Computed values

| formula | space group | case | functional | remark | computed smallest direct gap [eV] | expt. |
|---|---|---|---|---|---|---|
| PdCs2Sb2 | Cmcm | (010) slab, 15.1 Å film | HISS | doubtful: the k-points may have missed a band edge, or a crossing of bands | 1.732 | - |
| Hf4PtS10 | C2/m | sheet, 2 layers | HSE06+D3(BJ) | - | 2.063 | - |
| α-Ga2O3 | R-3c | (11-20) surface, 7.5 Å film | HISS | - | 4.354 | bulk Ga2O3 (corundum, R-3c): smallest direct gap 5.32 eV |
| SnSrS2 | P2_1/m | (100) slab, 4.2 Å film | DFT-HSE06 | - | 2.786 | - |
| cadmium diarsenide | P2_1/c | - | TASK | - | 0.681 | - |
| Ba2Zn2SiSn | P-6m2 | (11-20) surface, 4.5 Å film | HISS | - | 1.008 | - |
| AlCsSe2 | Ama2 | (110) slab, 11.0 Å film | DFT-HSE06 | - | 3.228 | - |
| MgCd4Se2Te3 | R3m | (11-20) surface, 6.7 Å film | HSE03 | - | 2.203 | - |
| Li2BrI | Cm | (010) slab, 8.6 Å film | DFT-HSE06 | - | 5.551 | - |
| Cu4ZrS4 | I-42m | - | DFT-HSE06 | - | 3.057 | - |
| InBa2O3Cl | P4/nmm | - | vdW-DF | - | 2.589 | - |
| Zn2Hg2CdTe5 | C2 | (100) slab, 20.0 Å film | DFT-PBEsol | - | 0.846 | - |
| CsClF2 | C2/m | - | TASK | - | 4.822 | - |
| lead(II) oxide | P2_12_12_1 | - | HISS | - | 3.543 | PbO (P4/nmm): smallest direct gap 2.84 eV (300 K, optical absorption) |
| Ca2SnTe3 | P-3m1 | (10-10) surface, 11.6 Å film | DFT-HSE06 | - | 1.296 | - |
| tolovkite (IrSbS) | P213 | - | HISS | - | 2.757 | - |